First-principles data

According to PET-OMAD-S (machine-learned potential), hexagonal CuLi2As in P63/mmc, No. 194 has a V/N of 14.6 Å³ per atom.
According to PET-OMAD-S (machine-learned potential), tetragonal Zn2STe in P-4m2, No. 115 has a V/N of 23.4 Å³ per atom.
Experimentally, unstrained MoP (P-6m2) has a volume of 14.35 Å³/atom (diffraction). At the r²SCAN level, MoP in P-6m2 (+0.8% uniaxial strain along [0001]) shows a V/N of 14.5 Å³ per atom.
As measured, unstrained MgB2 (P6/mmm) has a volume of 9.68 Å³/atom (diffraction). At the PBE level, hexagonal magnesium diboride (-1.5% strain applied along the [11-20] axis) shows a V/N of 9.5 Å³ per atom.
According to PBEsol, orthorhombic FeSeS in P21212, No. 18 ((2,2) superlattice) has a V/N of 14.5 Å³ per atom.
As measured, unstrained ZnO (P63mc) has a volume of 11.90 Å³/atom (298 K, diffraction). At the RPBE level, wurtzite ZnO in P63mc (-0.5% biaxial strain in the (0001) plane) shows a V/N of 12.6 Å³ per atom.
At the PET-OMat-S (machine-learned potential) level, rock-salt SrTe in Fm-3m (+3.6% biaxial strain in the (111) plane) shows a V/N of 39.5 Å³ per atom.
In the lab, unstrained TiB2 (P6/mmm) shows a volume of 8.55 Å³/atom (diffraction). At the r²SCAN level, AlB2-type TiB2 in P6/mmm (+1% biaxial strain in the (0001) plane) shows a V/N of 8.6 Å³ per atom.
According to LDA+U, trigonal TiLiTe2 in P-3m1, No. 164 has a V/N of 22.5 Å³ per atom.
When BaO2 (I4/mmm) at ambient pressure is measured, the volume is 16.52 Å³/atom (diffraction). At the PBEsol level, CaC2-type barium peroxide (at a pressure of 5 GPa) shows a V/N of 15.2 Å³ per atom.
At the PET-MAD-S 1.6 (machine-learned potential) level, tetragonal LiLaSi3 in I4mm, No. 107 shows a V/N of 18.3 Å³ per atom.
At the PBE level, cubic NiTa3 in Pm-3m, No. 221 shows a V/N of 16.6 Å³ per atom.
Experiment gives ZrN (Fm-3m) at ambient pressure a volume of 11.99 Å³/atom (diffraction). According to r²SCAN, rocksalt zirconium nitride in Fm-3m, No. 225 (at a pressure of 8 GPa) has a V/N of 11.7 Å³ per atom.
At the PBE level, trigonal NbZrSi in P3m1, No. 156 shows a V/N of 19.5 Å³ per atom.
At the PET-OMAD-S (machine-learned potential) level, CuAu-ordered Ga2SbAs in P-4m2 shows a V/N of 25.5 Å³ per atom.
Experiment gives Ti (P63/mmc) a volume of 17.64 Å³/atom (diffraction). According to MEAM (force field), cubic titanium in Fm-3m, No. 225 has a V/N of 17.6 Å³ per atom.
Measurements on unstrained ZnSe (F-43m) find a volume of 22.55 Å³/atom (diffraction). According to PET-MAD-S 1.6 (machine-learned potential), zincblende zinc selenide (biaxially strained by -0.75% in the (001) plane) has a V/N of 22.6 Å³ per atom.
Experimentally, BN (F-43m) at ambient pressure has a volume of 5.91 Å³/atom (diffraction). At the PET-OMAD-S (machine-learned potential) level, cubic boron nitride in F-43m, No. 216 (at a pressure of 5 GPa) shows a V/N of 5.8 Å³ per atom.
In the lab, Ag2O (Pn-3m) shows a volume of 17.50 Å³/atom (diffraction). At the PBE level, hexagonal silver(I) oxide in P-3m1, No. 164 shows a V/N of 14.9 Å³ per atom.
According to PET-MAD-S 1.6+D3(BJ) (machine-learned potential), tetragonal ZrHfSi2O8 in I-4m2, No. 119 has a V/N of 10.8 Å³ per atom.
Experiment gives Li (R-3m) a volume of 21.06 Å³/atom (20 K, diffraction). According to r²SCAN, 9R lithium metal in R-3m, No. 166 has a V/N of 21.0 Å³ per atom.
According to LAK, NbWMo2 in Fm-3m has a V/N of 16.8 Å³ per atom.
At the PBEsol level, tetragonal lithium indium oxide in I41/amd, No. 141 shows a V/N of 10.9 Å³ per atom.
In the lab, CsO2 (I4/mmm) shows a volume of 24.55 Å³/atom (diffraction). According to r²SCAN, tetragonal cesium superoxide in I4/mmm, No. 139 has a V/N of 23.0 Å³ per atom.
In the lab, ReB2 (P63/mmc) at ambient pressure shows a volume of 9.08 Å³/atom (diffraction). According to PET-MAD-S 1.6 (machine-learned potential), hexagonal rhenium diboride (at a pressure of 12 GPa) has a V/N of 8.7 Å³ per atom.
Experimentally, unstrained LiF (Fm-3m) has a volume of 8.17 Å³/atom (diffraction). At the PBEsol+D3(BJ) level, cubic lithium fluoride in Fm-3m, No. 225 (biaxially strained by -0.5% in the (111) plane) shows a V/N of 8.0 Å³ per atom.
In the lab, SnSr (Cmcm) shows a volume of 33.92 Å³/atom (diffraction). At the LDA level, orthorhombic SnSr in Cmcm, No. 63 shows a V/N of 32.4 Å³ per atom.
Experimentally, CaCd2P2 (P-3m1) has a volume of 22.28 Å³/atom (diffraction). According to PET-OMat-S (machine-learned potential), CaCd2P2 in P-3m1 has a V/N of 22.8 Å³ per atom.
In experiments on unstrained AlN (P63mc), the volume is 10.43 Å³/atom (diffraction). At the LAK level, 2H-aluminum nitride (biaxially strained by -1% in the (0001) plane) shows a V/N of 10.3 Å³ per atom.
According to r²SCAN, V2AlC MAX phase in P63/mmc (at 12 GPa) has a V/N of 11.2 Å³ per atom.
At the PBEsol level, hexagonal CuRh3 in P-6m2, No. 187 shows a V/N of 13.1 Å³ per atom.
In the lab, Sn (Fd-3m) shows a volume of 34.19 Å³/atom (diffraction). At the LDA level, alpha-Sn in Fd-3m shows a V/N of 33.7 Å³ per atom.